crystal & symmetry & system & theory & result & experiment \\
\hline
2H-SiGe & - & (11-20) face, H-passivated thin film, t = 9.9 Å & PBEsol & ionization energy 4.6 eV & - \\
Cd5HgS6 & Cm & neutral Cd vacancy (site 3 of 5), 24-atom cell, from the pure elements & PBEsol & formation energy 3.8 eV & - \\
Tl₂O (thallium(I) oxide) & #166 & sheet, 2L & rVV10 & calculated band gap 0.9 eV & - \\
Ti (titanium) & - & (0001) film, t ≈ 9 Å, outermost Ti atoms replaced with Nb & PBE & work function 4.8 eV & - \\
CdHgZn₂Cl₈ & - & sheet & r²SCAN & electron affinity 4.8 eV & - \\
As & Cmce & - & r2SCAN+D3(BJ) & lattice constant a 3.649 Å; lattice constant b 11.08 Å; lattice constant c 4.617 Å; density 5.331 g/cm³; mean distance to the nearest neighbour 2.472 Å; mean spacing of the layers 5.541 Å & a = 3.64, b = 11.09, c = 4.46 Å (orthorhombic black-phosphorus type, X-ray diffraction, on the paper's own axes), density 5.577 g/cm³ (arsenolamprite (orthorhombic, black phosphorus type), calculated from X-ray cell, natural mineral) \\
YAl₂N₃ & #36 & (110) face, 15.0 Å thick layer & HSE06@PBE & calculated band gap 3.2 eV & - \\
In₂AlGaSb₄ & #121 & - & LDA & energy of mixing from InAlSb2 and InGaSb2 in the P-4m2 structure 1.319 meV/atom & - \\
GeSiO₄ & #65 & - & MACE-MPA-0 (machine-learned potential) & volume 9 Å³ per atom & - \\
thortveitite-type indium disilicate & - & (110) face, 15.7 Å thick layer & PBEsol & electron affinity 5.2 eV & - \\
beta-Sn3N4 & P63/m & Ga substituting for Sn, 1 in 12 & PBEsol & lattice constant a 8.781 Å; lattice constant c 3.408 Å; mean distance from the doped site to its 4 nearest neighbours 1.933 Å; change in volume per atom -1.837 % & - \\
FeCoNi & Imm2 & (010) surface, 7.0 Å film & PBEsol & density of states within about 0.2 eV of the Fermi level 1.187 states/eV per atom; spin polarisation near the Fermi level -70.29 %; largest spin moment on one atom 2.818 μB & - \\
RbLaO₂ & #166 & (11-20) face, 5.6 Å thick layer & AM05 & electron affinity 0.4 eV & - \\
cotunnite-type calcium fluoride & - & - & PBE & lattice constant a 6.013 Å; lattice constant b 3.645 Å; lattice constant c 7.082 Å & a = 6.018, b = 3.614, c = 7.023 Å (single crystal, single-crystal X-ray diffraction, on the paper's own axes) \\
cubic cadmium selenide & #216 & (110) face, 8.8 Å thick layer & LAK & calculated smallest direct gap 1.887 eV & bulk CdSe (sphalerite, F-43m): band gap 1.7 eV (300 K, direct) \\
Li4Au2GaPb & R3m & - & RPBE+D3 & density of states within about 0.4 eV of the Fermi level 0.287 states/eV per atom & - \\
Li₂AgAl & #216 & (110) face, 11.0 Å thick layer & PBEsol & surface energy 1.0 J/m² & - \\
HfTa4C5 & C2/m & (100) surface, 13.7 Å film & PBEsol & surface energy 3.9 J/m² & - \\
rock-salt rubidium fluoride & #225 & - & PBEsol & calculated band gap 5.6 eV & band gap 10.4 eV \\
ScAlN₂ & #12 & neutral aluminum on the scandium site (Al_{Sc}) (site 1 of 2), supercell of 24 atoms & optB88-vdW & calculated widest gap near the Fermi level 1.134 eV; calculated gap between filled and empty levels 1.134 eV & - \\
LuScGe2O7 & C2 & - & PBE & density 5.441 g/cm³; mean distance to the nearest neighbour 1.839 Å; lattice constant a 6.753 Å; lattice constant b 8.904 Å; lattice constant c 4.957 Å; β of the conventional cell 102.3 ° & - \\
MoFePtNi & #99 & (110) face, 3.8 Å thick layer & PET-OMat-S (machine-learned potential) & surface energy 2.2 J/m² & - \\
InAlAs₂ & #156 & (11-20) face, 8.3 Å thick layer & MS2 & calculated band gap 1.7 eV & - \\
LiCuCl2 & P3m1 & - & PBE & formation energy -1.1 eV per atom & - \\